LaLuO3 in Pnma; HSE06; calculated band gap 6.37 eV; vs observed: optical gap = 5.6 eV (perovskite)
Ni3 Pt7 in C2/m, no. 12, (11-2) surface plane; r2SCAN (remark: on (11−2), O next to Ni, H to Pt); barrier to splitting adsorbed H2O in r2SCAN 0.87 eV; barrier to splitting gaseous H2O in r2SCAN 0.20 eV; transition-state energy for splitting H2O in r2SCAN 0.196 eV
O12 Sc6 W1 in R-3, no. 148; HSE06 (remark: without LO-TO splitting); highest zone-center phonon frequency 859 cm-1
Co3 W1 in P-6m2, no. 187, (20-21) surface plane; r2SCAN; surface energy 2.09 J/m2
Ag1 Li7 Mg48 O64 Sc8 in I4/mmm, no. 139; r2SCAN; density 3.72 g/cm³; energy above competing phases 40 meV/atom; cohesive energy 5.41 eV/atom
Cd7 Hg8 S8 Te8 Ti1 in P1, no. 1; r2SCAN+rVV10; volume 29.6 Å³/atom
As2 Ru2 Sr1 in I4/mmm, no. 139; r2SCAN; formation energy -0.77 eV/atom
beta-cadmium diphosphide in P4_32_12, no. 96; HSE06; volume 23.4 Å³/atom; vs observed: volume = 23.04 Å³/atom (diffraction)
Bi5 In1 Zn2 in Cm, no. 8, (20-1) surface plane; RPBE (remark: relaxed again to a volume 9% larger than its try's); adsorption energy of CO by RPBE -0.02 eV; adsorption energy of COOH by RPBE 0.01 eV; adsorption energy of CO less that of COOH by RPBE -0.03 eV
ordered ZnTe0.25Se0.75 in R3m, no. 160; QSGW with the vertex; band gap by QSGW with the vertex 2.02 eV; least direct gap by QSGW with the vertex 2.02 eV
Bi2 In5 Te1 in I4/mcm, no. 140, (310) surface plane; r2SCAN+rVV10; surface energy 0.43 J/m2
Ge1 Ta1 in Immm, no. 71; r2SCAN; net magnetic moment 0.00 μB/atom
SrAlSiH in P3m1; r2SCAN+rVV10; bulk modulus 57 GPa
Co47 Ga16 Sb1 in Fmm2, no. 42; r2SCAN; calculated band gap 0.00 eV
orthorhombic tin(II) selenide in Pnma, no. 62; derived from HSE06, and from the study of doping limits (r2SCAN+rVV10, against HSE06's band edges); span between the two doping limits 1.41 eV
chromium uranate (CrUO4) in Pbcn, no. 60, neutral oxygen-site vacancy, O-rich growth conditions; r2SCAN+U; formation energy 5.13 eV
β-bismuth tantalate; r2SCAN; energy of the cheapest swap of two unlike atoms 2.26 eV
As1 Mn1 Ti1 in P-62m, no. 189; r2SCAN+rVV10; volume 14.5 Å³/atom
Mn5 O13 Sr5 in P4/m, no. 83; r2SCAN; shear modulus 89 GPa; Young's modulus 220 GPa
Sb1 Se4 Te1 in P2/m, no. 10; PBEsol; volume 26.1 Å³/atom
Al1 N3 Sc4 in P6_3/mmc, no. 194; HSE06; calculated band gap 0.00 eV
BiGaO3 in Pcca; r2SCAN+rVV10; density 7.93 g/cm³; energy above competing phases 16 meV/atom; cohesive energy 4.57 eV/atom
In2(CN2)3 in R-3c; r2SCAN+rVV10; shear modulus 29 GPa; Young's modulus 77 GPa
Ge1 Ni5 P1 in P4/mmm, no. 123; r2SCAN; density 8.36 g/cm³; energy above competing phases -14 meV/atom; cohesive energy 4.76 eV/atom; states at Fermi level 0.59 per eV per atom
SiNF in Pmn21; r2SCAN+rVV10; volume 11.2 Å³/atom
Y7CdIn8Te16 in R-3m; HSEsol; formation energy -1.02 eV/atom
MnCoGe in Pnma, (112) surface; r2SCAN; work function 4.49 eV
Cu2 Ga3 Zr2 in Cmcm, no. 63; r2SCAN+rVV10; volume 16.2 Å³/atom
filled skutterudite BaPt4Ge12, (100) surface plane, slab: large; BEEF-vdW, on RPBE's structures; adsorption energy of H by BEEF-vdW -0.03 eV; adsorption energy of CO by BEEF-vdW -0.80 eV; adsorption energy of H less that of CO by BEEF-vdW 0.77 eV
Cu4 Ga1 Pu1 in Cmmm, no. 65; r2SCAN; volume 15.3 Å³/atom
Fe1 Sb2 Ti4 in I4/mcm, no. 140; r2SCAN; volume 18.6 Å³/atom
Mg1 Mo2 O4 in Fd-3m, no. 227, (311) surface plane; r2SCAN+U+rVV10 (remark: may be polar); surface energy 2.00 J/m2